r2SCAN+rVV10 gives AuInCl6 in C2 a volume of 26.1 Å³ per atom.
r²SCAN predicts that Ta in Im-3m has a volume of 18.1 Å³ per atom. In the lab, it shows a volume of 18.06 Å³/atom (diffraction).
r²SCAN gives Si11N12 in I-43m a volume of 11.6 Å³ per atom.
r2SCAN+rVV10 gives Cs3S5 in P1 a volume of 33.2 Å³ per atom.
r²SCAN predicts that PtCaH4 in C2/c, monoclinic has a volume of 10.7 Å³ per atom.
r2SCAN+rVV10 predicts that Al10Sr2Rb3Ge2 in I4/mmm, tetragonal has a volume of 29.2 Å³ per atom.
r2SCAN+rVV10 predicts that Zn3Tl2Te4 in C222, orthorhombic has a volume of 29.5 Å³ per atom.
HSE06+D3 predicts that ScGaN2 in R3m has a volume of 11.4 Å³ per atom.